Compound & Symmetry & System & Functional & Remark & Result & observed \\
\hline
NiPdGe & P3m1, trigonal & +1.6% biaxial strain in the (0001) plane, other dimensions held & AM05 & - & calculated band gap 0.00 eV & - \\
Al$_2$LuLaO$_6$ & R32, rhombohedral & -1.2% biaxial strain in the (0001) plane & PBE & - & CBM effective mass 1.54 m0 & - \\
T1-phase sodium niobate & - & - & PBE & doubtful: it includes the strain energy of another functional's geometry & energy per atom referenced to the Pm$\bar{3}$m structure -11.30 meV per atom & - \\
Mn (manganese) & Im$\bar{3}$m, cubic & - & r²SCAN & - & mean atomic volume 10.5 Å³/atom & Mn (I-43m): volume = 12.20 Å³/atom (diffraction) \\
Ga$_2$SeS & - & ultrathin sheet & HSE06 & - & calculated band gap 2.71 eV & - \\
PtLi$_2$H$_4$ & I4/mmm, tetragonal & - & PBEsol & - & mean atomic volume 9.2 Å³/atom & - \\
AlP (aluminum phosphide) & Pa$\bar{3}$, cubic & - & LDA & - & calculated min. direct gap 0.989 eV & AlP (zincblende, F-43m): smallest direct gap = 3.63 eV (at zone centre, extrapolated to 0 K) \\
zinc-blende SnGe & - & at 4 GPa & PBEsol & - & compression modulus 72 GPa & - \\
Li6BSi2 & P-62m & - & rSCAN & doubtful & near-Fermi-level density of states (DOS, window half-width ≈ 0.2 eV) 0.260 states/eV per atom & - \\
AlGaAu$_6$F$_{12}$ & R$\bar{3}$m, rhombohedral & at 20 GPa & PBEsol & - & cell parameter a 6.022 Å; c-axis lattice parameter 22.71 Å; D$_{calc}$ 10.52 g/cc; nearest-neighbor distance averaged over all atoms 1.961 Å; d$_{min}$(Ga–first shell) 1.849 Å; first-shell Ga bond distance (max.) 1.849 Å & - \\
AuBa$_2$SbS$_4$ & Pmmm, orthorhombic & - & PBEsol & - & near-Fermi-level density of states (DOS, window half-width ≈ 0.2 eV) 0.281 states/eV per atom & - \\
GeSi$_5$ & I$\bar{4}$m2, tetragonal & -2.25% biaxial strain in the (001) plane & GFN1-xTB (tight binding) & - & lowest optical-branch frequency at the BZ center (negative for an imaginary mode) 92.30 1/cm & - \\
ScAlO$_3$ (scandium aluminate) & I4/mcm, tetragonal & on the lattice of YAlO3 & PBE & - & CBM effective mass 1.29 m0 & - \\
AuSbSSe & R3m, rhombohedral & - & PBE & - & calculated band gap 0.22 eV & - \\
FeCuRb$_4$F$_8$ & I4/mcm, tetragonal & - & PBE+U & - & max. atomic spin moment m$_s$ 3.790 μB & - \\
PdHg2Zn & Pmm2 & +1.5% biaxial strain in the (001) plane & PBE & - & near-Fermi-level density of states (DOS, window half-width ≈ 0.2 eV) 0.343 states/eV per atom & - \\
NaCrO2 & C2/m & - & SevenNet-0 (machine-learned potential) & - & mean atomic volume 10.8 Å³/atom & - \\
HfSi3C4 & P3m1 & - & GFN1-xTB (tight binding) & doubtful: the cell is unstable against strain in DFT & elastic stiffness constant C$_{44}$ 3.37 GPa & - \\
GaInSc$_2$Y$_4$N$_8$ & Cm, monoclinic & -2.4% biaxial strain in the (001) plane & PBEsol & - & hole effective mass (harmonic mean over directions) 0.612 m0; E(ε) − E(0) 18.96 meV per atom; mean in-plane stress (negative in compression) -10.07 GPa & - \\
HfSiO$_4$ (hafnium silicate) & Cmmm, orthorhombic & +4.5% shear strain between [010] and [100] & PBE & - & CBM effective mass 0.53 m0 & - \\
rhombohedral BaTiO3 & R3m & -1.5% uniaxial strain along [0001] & PBEsol & - & cell parameter a 5.662 Å; c-axis lattice parameter 6.837 Å; D$_{calc}$ 6.121 g/cc; nearest-neighbor distance averaged over all atoms 2.072 Å; d$_{min}$(Ba–first shell) 2.756 Å; first-shell Ba bond distance (max.) 2.854 Å & unstrained BaTiO3 (P4mm): density = 5.9 g/cm³ (single crystal, given as specific gravity); unstrained BaTiO3 (R3m): a = 5.654, c = 6.954 Å (diffraction) \\
CdK$_4$AsP & R3m, rhombohedral & - & PBEsol & - & heat of formation -0.37 eV/atom & - \\
6H-SiC & P63mc & started as P63mc (form 1) & non-SCC DFTB (tight binding) & - & mean atomic volume 10.5 Å³/atom & volume = 10.36 Å³/atom (6-layer polytype, diffraction) \\
hcp Ni & P63/mmc & - & r²SCAN & - & near-Fermi-level density of states (DOS, window half-width ≈ 0.2 eV) 1.544 states/eV per atom; spin polarization near E$_F$ -81.34 %; max. atomic spin moment m$_s$ 0.840 μB & Ni (Fm-3m): ordered moment = 0.62 μB (for Ni, neutron scattering) \\
HfZrTi$_{2}$Te$_{8}$ & P2/m, no. 10 & - & PW91 & doubtful: it includes the strain energy of another functional's geometry & heat of formation -0.78 eV/atom & - \\
TiAlO3 & R3c & - & LDA & - & mean atomic volume 9.3 Å³/atom & - \\
GaInNSb & P3m1, trigonal & - & r²SCAN & - & heat of formation 0.03 eV/atom & - \\
CsFeZrO4 & Imm2 & - & PBE+U & - & mean atomic volume 22.2 Å³/atom & - \\
GaAlN$_2$ & P3m1, trigonal & - & PBE & - & elastic stiffness constant C$_{33}$ 368.5 GPa; elastic stiffness constant C$_{44}$ 96.91 GPa; isotropic Poisson ratio (VRH) 0.246; Vickers hardness predicted by an empirical model 16.93 GPa; longitudinal sound speed in the polycrystalline material 8.485 km/s; transverse wave speed c$_T$ in a polycrystalline solid 4.924 km/s & - \\
Li$_2$SbNbO$_6$ & R3, rhombohedral & - & PBE & - & CBM effective mass 0.71 m0 & - \\
Zr$_4$Hf$_3$N$_7$ & C2/m, monoclinic & - & PBE & - & heat of formation -1.76 eV/atom & - \\
RuWO$_4$ & P$\bar{4}$2$_1$m, tetragonal & +1% biaxial strain in the (001) plane & PBEsol & - & cell parameter a 4.806 Å; c-axis lattice parameter 5.610 Å; D$_{calc}$ 8.942 g/cc; nearest-neighbor distance averaged over all atoms 1.941 Å; d$_{min}$(O–first shell) 1.896 Å; first-shell O bond distance (max.) 2.074 Å & - \\